Computed values

We ran r²SCAN on rock-salt tantalum carbide and found that its average volume per atom is 11.1 Å³/atom. In experiments on it, the volume is 11.04 Å³/atom (diffraction). We ran GGA-PBEsol on orthorhombic Ca4IrLi3N4 (space group Cmmm, no. 65) and found that its average volume per atom is 15.4 Å³/atom. When trigonal Au3CsTe2 (space group P-3m1, no. 164) is calculated with r²SCAN, the average volume per atom is 35.8 Å³/atom. We ran r2SCAN+rVV10 on orthorhombic In2Te4Yb (space group Cccm, no. 66) and found that its average volume per atom is 33.2 Å³/atom. When orthorhombic Bi4O7 (space group P212121, no. 19) (non-spin-polarized) is calculated with r2SCAN+rVV10, the average volume per atom is 15.2 Å³/atom. Experiment gives Bi4O7 (P-1) a volume of 15.47 Å³/atom (diffraction). When rhombohedral GeInS (space group R-3m, no. 166) is calculated with r2SCAN+rVV10, the average volume per atom is 25.3 Å³/atom. We ran r²SCAN on hexagonal HLi2Si3Th3 (space group P-62m, no. 189) and found that its average volume per atom is 20.9 Å³/atom. When hexagonal AgPbSr (space group P63/mmc, no. 194) is calculated with r2SCAN+rVV10, the average volume per atom is 27.9 Å³/atom. When orthorhombic Ga2O4Sn (space group Ama2, no. 40) is calculated with r²SCAN, the average volume per atom is 14.9 Å³/atom. When rhombohedral sodium stannate trihydrate (space group R-3, no. 148) is calculated with r2SCAN+rVV10, the average volume per atom is 9.2 Å³/atom. We ran r²SCAN on rock-salt strontium sulfide and found that its average volume per atom is 27.6 Å³/atom. When SrS (Fm-3m) is measured, the volume is 27.26 Å³/atom (diffraction). When monoclinic BiCsSb (space group C2/m, no. 12) is calculated with r2SCAN+rVV10, the average volume per atom is 45.0 Å³/atom.